Calculated properties

Formula & Symmetry & System & Functional & Remark & Result & expt. \\
\hline
Nb$_{2}$SeS$_{3}$ & Cm & - & DFT-LDA & doubtful: it includes the strain energy of another functional's geometry & energy of mixing from NbSe2 and NbS2 in the R3m structure -0.699 meV/atom & - \\
LiSrBi & P63/mmc & - & DFT (r2SCAN) & - & energy of formation -1.01 eV/atom & - \\
Tl$_{2}$SrP$_{2}$ & P6$_{3}$/mmc & - & MS2 & doubtful: it includes the strain energy of another functional's geometry & energy of formation -0.40 eV/atom & - \\
SbB$_{3}$P$_{2}$As$_{2}$ & P3m1 & on the lattice of AlB3P2As2 & rev-vdW-DF2 & - & theoretical band gap 0.00 eV & - \\
GaPdRuZr & I$\bar{4}$m2 & - & DFT (PBEsol) & without LO-TO splitting & top optical phonon 222 cm-1 & - \\
La$_{4}$O$_{4}$TeS & Cmmm & - & DFT (r2SCAN) & - & longest distance from La to its first shell of neighbours 2.373 Å & - \\
Ti3Ta3Al2C4 & P-3m1 & - & optB86b-vdW & - & energy of formation -0.74 eV/atom & - \\
PtHf$_{2}$S$_{2}$Se$_{4}$ & P3m1 & - & GAM & - & hole mass (harmonic mean over directions) 0.371 m_e & - \\
Cd$_{2}$MgO$_{3}$ & Cc & - & DFT (r2SCAN) & - & mean distance from Cd to its 4 nearest neighbours 2.198 Å & - \\
In$_{3}$AuAs$_{2}$Te$_{2}$ & P$\bar{4}$m2 & on the lattice of AgIn3As2Te2 & DFT (PBEsol) & - & lowest optical phonon at the zone centre (negative if imaginary) 19.92 cm⁻¹ & - \\
MoW$_{4}$Ta$_{2}$ & R$\bar{3}$m & -0.8% uniaxial strain along [0001] & PET-MAD-S 1.6 (machine-learned potential) & - & energy relative to the unstrained cell 0.849 meV/atom; uniaxial stress, positive in tension -2.086 GPa & - \\
barium hexafluorogermanate (BaGeF$_{6}$) & R$\bar{3}$m & - & PBEsol+D3 & doubtful: it includes the strain energy of another functional's geometry & energy of formation -3.32 eV/atom & - \\
Ga$_{4}$SiGeSe$_{2}$ & I$\bar{4}$ & - & DFT (r2SCAN) & - & density 4.760 g/cm³; mean distance to the nearest neighbour 2.434 Å; lattice constant a 5.703 Å; lattice constant c 11.53 Å; mean distance from Si to its 4 nearest neighbours 2.387 Å; mean distance from Ge to its 4 nearest neighbours 2.416 Å & - \\
GaSc$_{3}$O$_{6}$ & Cmc2$_{1}$ & at 12 GPa & HSE06+BSE & - & refractive index at 589 nm with excitons 2.168 & - \\
V$_{2}$TiC & Cmcm & - & r²SCAN+SOC & - & density of states within about 0.2 eV of the Fermi level 0.655 states/eV per atom & - \\
vacancy-ordered double perovskite Cs2PtCl6 & Fm-3m & at 1 GPa & TPSS & - & volume 30.2 Å³/atom & Cs2PtCl6 (Fm-3m) at ambient pressure: volume = 29.35 Å³/atom (diffraction) \\
ZnMgSiS$_{4}$ & Imma & - & PET-OMat-S (machine-learned potential) & - & volume 18.7 Å³/atom & - \\
KBaSb & F-43m & - & r²SCAN+D4 & doubtful & mean electron mass 0.25 m_e & - \\
MgHg2Pb2S5 & Imm2 & - & GW (G0W0 from PBEsol) & - & theoretical band gap 1.29 eV & - \\
Au$_{2}$Ag & C2/m & - & DFT (r2SCAN) & - & mean distance from the Ag site to its 12 nearest neighbours 2.909 Å & - \\
Cd$_{5}$S$_{2}$Se$_{3}$ & R$\bar{3}$m & - & DFT (PBEsol) & - & energy of formation -0.50 eV/atom & - \\
K4GaI5 & I4 & on the lattice of Rb4GaI5 & DFT (PBEsol) & - & lowest optical phonon at the zone centre (negative if imaginary) 27.60 cm⁻¹; mean electronic relative permittivity 3.287; long-wavelength refractive index (mean over directions) 1.813; birefringence (extraordinary less ordinary index) -0.014 & - \\
Zn$_{4}$SSe$_{2}$Te & Pmm2 & +1.2% shear strain between [100] and [010] & DFT (PBEsol) & - & energy relative to the unstrained cell 0.188 meV/atom; shear stress 0.219 GPa & - \\
Ti2NiGa & P4/mmm & - & r²SCAN+rVV10 & - & energy of formation -0.43 eV/atom & - \\
AlB2-type tungsten diboride & - & - & PET-OMAD-S (machine-learned potential) & - & volume 8.7 Å³/atom & volume = 8.03 Å³/atom (diffraction) \\
GaAlSc$_{6}$Si$_{4}$ & C2/m & +0.8% biaxial strain in the (001) plane & DFT (PBEsol) & - & density of states within about 0.4 eV of the Fermi level 0.561 states/eV per atom; energy relative to the unstrained cell 1.854 meV/atom; mean in-plane stress, positive in tension 1.981 GPa & - \\
PdPt3Ag2S6 & C2/m & - & r²SCAN+SOC & - & volume 18.7 Å³/atom & - \\
CuSiSbS & R3m & - & HISS & - & theoretical band gap 1.27 eV & - \\
Mo$_{2}$ZrC & P6$_{3}$/mmc & - & hybrid DFT (HSE06) & - & density of states within about 0.2 eV of the Fermi level 0.439 states/eV per atom & - \\
ScPdIn5 & P4/mmm & - & r²SCAN+D3(BJ)-ATM & - & energy of formation -0.44 eV/atom & - \\
ZnAgAu$_{2}$ & Pm & - & hybrid DFT (HSE06) & doubtful & mean Fermi velocity 11.82 10⁵ m/s & - \\
GaCaH$_{5}$ & F$\bar{4}$3m & - & hybrid DFT (HSE06) & - & energy of formation -0.10 eV/atom & - \\